rhombohedral Cd3InO6Sc (space group R3m), pressure: 10 GPa | GGA-PBE | average volume per atom 14 A^3/atom
orthorhombic iron digermanide (FeGe2) (space group Fmmm), -1% biaxial strain parallel to (001) | GGA-PBEsol | average volume per atom 14 A^3/atom
cubic copper sulfate (CuSO4) (space group F-43m) | LDA | average volume per atom 19 A^3/atom [lab value: CuSO4 (Pnma): volume 11.27 Å³/atom (100 K, diffraction)]
cubic cobalt diantimonide (CoSb2) (space group Pa-3) | GGA-PBEsol | average volume per atom 20 A^3/atom
AlC3V4 MAX phase (space group P6_3/mmc), +4.5% biaxial strain parallel to (0001) | CHGNet 0.3.0 (machine-learned potential) | average volume per atom 11 A^3/atom
tetragonal AuInP2 (space group P-4m2) | SCAN | average volume per atom 22 A^3/atom
trigonal GeSi5 (space group P3m1), [0001] axis strained uniaxially by -2% | PET-OMAD-S (machine-learned potential) | average volume per atom 20 A^3/atom
hexagonal GeInNaS4 (space group P6_3), pressure: 8 GPa | PET-OMAD-S (machine-learned potential) | average volume per atom 23 A^3/atom